DFT results

GaAsP2Te6 (R3) by r²SCAN+rVV10 -> computed smallest direct gap 0.521 eV
TiAsCl (P3m1), biaxial ε∥ = +2%, (0001) plane by GW (G0W0 from PBE) -> computed smallest direct gap 1.546 eV
MoWS2Se2 (P3m1) by PBE+D3(BJ) -> computed smallest direct gap 1.446 eV [observed: MoWS2Se2 (alloy, P63/mmc): optical gap = 1.74 eV (nanostructure, UV-Vis absorbance)]
Sb2Te3 (Pnma) by PBE+D3 -> computed smallest direct gap 0.436 eV
HfZrTi2S8 (Cmm2) by DFT-PBE -> computed smallest direct gap 0.184 eV
PtS2 (platinum disulfide), sheet by DFT (LDA) -> computed smallest direct gap 1.798 eV
CsRbI2 (P-3m1) by B3PW91 -> computed smallest direct gap 5.290 eV
Ti2N2S (Cmc2_1), pressurized to 2 GPa by DFT-PBE -> computed smallest direct gap 1.641 eV
CuPt-ordered InGaP2 (R3m) by RPBE+D3 -> computed smallest direct gap 0.694 eV [observed: band gap = 1.85 eV (CuPt-ordered, 298 K, ordered alloy, smallest gap observed)]
brookite TiO2 (Pbca), -0.8% biaxial strain in the (010) plane by GFN1-xTB (tight binding) -> computed smallest direct gap 2.112 eV [observed: unstrained TiO2 (brookite, Pbca): band gap = 3.0 eV]
K2TaNbO6 (Amm2), biaxial ε∥ = -1.5%, (001) plane by DFT-HSE06 -> computed smallest direct gap 3.422 eV
InGa3Sb4 (R3m), at 8 GPa by DFT-HSE06 -> computed smallest direct gap 0.810 eV [observed: Ga0.75In0.25Sb (alloy, F-43m) at ambient pressure: band gap = 0.5 eV (polycrystal, 300 K, electrical and optical)]